Q: What does r²SCAN give for As1 Br1 Cd3 Cl2 [Pm, no. 6]?
A: The theoretical largest energy gap near the Fermi level is 1.210 eV and the theoretical energy of the lowest unoccupied state relative to the highest occupied state is 1.210 eV.

Q: What does r²SCANh+SOC give for In5AlSb6 [P-4m2]?
A: The theoretical largest energy gap near the Fermi level is 0.473 eV and the theoretical energy of the lowest unoccupied state relative to the highest occupied state is 0.473 eV.

Q: What does PBEsol+D3 give for ordered Cd₀.₈₇₅Zn₀.₁₂₅S [Amm2, no. 38]?
A: The theoretical largest energy gap near the Fermi level is 1.002 eV and the theoretical energy of the lowest unoccupied state relative to the highest occupied state is 1.002 eV.

Task: estimate the HSE06 result for manganese on the germanium site (Mn_{Ge}) in post-perovskite MgGeO₃ [Cmcm, no. 63] (1 in 6).
Answer: theoretical largest energy gap near the Fermi level 3.795 eV, theoretical energy of the lowest unoccupied state relative to the highest occupied state 3.795 eV, net spin magnetisation per cell 3 Bohr magnetons and largest atomic spin magnetic moment 2.774 Bohr magnetons
Measurements on undoped MgGeO3 (Pbca) find an optical gap of 5.68 eV (polycrystal, 295 K, diffuse reflectance).

Q: What does HSE06 give for a neutral Mn vacancy in Li2MnF5 [C2/c] (32-atom cell)?
A: The theoretical largest energy gap near the Fermi level is 2.711 eV, the theoretical energy of the lowest unoccupied state relative to the highest occupied state is 2.711 eV, the net spin magnetisation per cell is 3 Bohr magnetons and the largest atomic spin magnetic moment is 2.636 Bohr magnetons.

Q: What does HSE06 give for Al7 As2 In1 P6 [Cm, no. 8]?
A: The theoretical largest energy gap near the Fermi level is 2.110 eV and the theoretical energy of the lowest unoccupied state relative to the highest occupied state is 2.110 eV.

Task: estimate the HSE06 result for a neutral Li interstitial in hexagonal La2O3 [P-3m1] (30-atom cell).
Answer: theoretical largest energy gap near the Fermi level 4.070 eV, theoretical energy of the lowest unoccupied state relative to the highest occupied state 0.424 eV, net spin magnetisation per cell 1 Bohr magnetons and largest atomic spin magnetic moment 0.102 Bohr magnetons
When undoped La2O3 (P-3m1) is measured, the band gap is 5.4 eV.

Task: estimate the r²SCAN+rVV10 result for silicon on the germanium site (Si_{Ge}) in Ge1 O3 Sn1 [P2₁/c, no. 14] (1 in 8).
Answer: theoretical largest energy gap near the Fermi level 2.228 eV and theoretical energy of the lowest unoccupied state relative to the highest occupied state 2.228 eV

Q: What does r²SCAN give for Ag1 Ga1 S1 Se1 [I2₁2₁2₁, no. 24]?
A: The theoretical largest energy gap near the Fermi level is 1.249 eV and the theoretical energy of the lowest unoccupied state relative to the highest occupied state is 1.249 eV.
When Ag1 Ga1 S1 Se1 (alloy, I-42d) is measured, the band gap is 2.33 eV (nanostructure, UV-vis absorption edge extrapolation).

Task: estimate the HSE06 result for a 2D form of Pt1 S1 Se1.
Answer: theoretical largest energy gap near the Fermi level 2.099 eV and theoretical energy of the lowest unoccupied state relative to the highest occupied state 2.099 eV

Task: estimate the HISS+SOC result for titanium on the zirconium site (Ti_{Zr}) in S1 Zr1 [I4₁md, no. 109] (1 in 18) (remark: doubtful: the k-points may have missed a band edge, or a crossing of bands).
Answer: theoretical largest energy gap near the Fermi level 0.417 eV and theoretical energy of the lowest unoccupied state relative to the highest occupied state 0.417 eV
As measured, undoped S1 Zr1 (NaCl type, Fm-3m) has a band gap of 0 eV (a metal, no gap).

Q: What does DD-PBE0 give for a neutral fluorine vacancy defect (Vac_{F}) in Cl1 F2 Ge1 K1 [P2₁/m, no. 11] (40-atom cell) (remark: doubtful)?
A: The theoretical largest energy gap near the Fermi level is 3.319 eV.

Task: estimate the r²SCAN+D3(BJ) result for bismuth on the hafnium site (Bi_{Hf}) (site 4 of 4) in ordered HfS₁.₅Se₀.₅ [P3m1, no. 156] (1 in 12).
Answer: theoretical largest energy gap near the Fermi level 0.805 eV and theoretical energy of the lowest unoccupied state relative to the highest occupied state 0.000 eV

Task: estimate the PBEsol result for Be2 Cu1 Ga1 Te4 [I4̄2m, no. 121].
Answer: theoretical largest energy gap near the Fermi level 0.759 eV and theoretical energy of the lowest unoccupied state relative to the highest occupied state 0.759 eV

Q: What does MVS give for Ba1 La2 O5 Zn1 [I4/mcm, no. 140]?
A: The theoretical largest energy gap near the Fermi level is 3.730 eV and the theoretical energy of the lowest unoccupied state relative to the highest occupied state is 3.730 eV.
As measured, it has an optical gap of 4.7 eV (roughly, from a Tauc plot for an indirect gap, at an unstated temperature, by diffuse reflectance, on a powder).

Q: What does B3PW91 give for phosphorus on the oxygen site (P_{O}) (next to 1 Ni and 3 Ti) in Ni1 O5 Ti2 [Cmcm, no. 63] (1 in 30)?
A: The theoretical largest energy gap near the Fermi level is 2.293 eV, the theoretical energy of the lowest unoccupied state relative to the highest occupied state is 2.293 eV, the net spin magnetisation per cell is 11 Bohr magnetons and the largest atomic spin magnetic moment is 1.690 Bohr magnetons.

Q: What does DD-RSH-CAM give for chlorine on the selenium site (Cl_{Se}) in Ag1 Al1 Se4 Sn1 [I4̄, no. 82] (1 in 20)?
A: The theoretical largest energy gap near the Fermi level is 1.147 eV, the theoretical energy of the lowest unoccupied state relative to the highest occupied state is 1.147 eV, the net spin magnetisation per cell is 1 Bohr magnetons and the largest atomic spin magnetic moment is 0.215 Bohr magnetons.
In experiments on undoped Ag1 Al1 Se4 Sn1 (tetragonal), the band gap is 1.85 eV.

Task: estimate the mBJ result for Al1 Au1 Li1 Sc1 [F4̄3m, no. 216].
Answer: theoretical largest energy gap near the Fermi level 0.507 eV and theoretical energy of the lowest unoccupied state relative to the highest occupied state 0.507 eV

Task: estimate the DSH result for columbite TiO₂.
Answer: theoretical largest energy gap near the Fermi level 4.932 eV and theoretical energy of the lowest unoccupied state relative to the highest occupied state 4.932 eV
In the lab, TiO2 (Pbcn) shows an optical gap of 3.18 eV (nanostructure, roughly, taken as an indirect gap, at an unstated temperature, by EELS and diffuse reflectance, on a nanocrystalline powder).

Q: What does HSE06 give for α-KLuW₂O₈?
A: The theoretical largest energy gap near the Fermi level is 5.063 eV and the theoretical energy of the lowest unoccupied state relative to the highest occupied state is 5.063 eV.

Task: estimate the r²SCAN+rVV10 result for Cl substituting for Se (5-fold site) in Ba2Se3 [I41md] (1 in 18).
Answer: theoretical largest energy gap near the Fermi level 1.062 eV and theoretical energy of the lowest unoccupied state relative to the highest occupied state 0.000 eV

Q: What does r²SCAN+D3(BJ)-ATM give for a neutral arsenic-on-phosphorus antisite defect (As_{P}) (next to 4 Ga) in As1 Ga1 In1 P1 [P4̄m2, no. 115] (32-atom cell)?
A: The theoretical largest energy gap near the Fermi level is 0.911 eV and the theoretical energy of the lowest unoccupied state relative to the highest occupied state is 0.911 eV.

Q: What does HSE06 give for a neutral Se vacancy (next to 1 Cd and 3 Hg) in MgCdHg6Se8 [Amm2] (32-atom cell)?
A: The theoretical largest energy gap near the Fermi level is 1.036 eV and the theoretical energy of the lowest unoccupied state relative to the highest occupied state is 1.036 eV.

Task: estimate the r²SCAN+rVV10 result for PbSb2O6-type MnSb₂O₆.
Answer: theoretical largest energy gap near the Fermi level 0.845 eV and theoretical energy of the lowest unoccupied state relative to the highest occupied state 0.845 eV
Measurements on MnSb2O6 (P321) find a band gap of 1.78 eV (nanostructure, photoacoustic spectroscopy).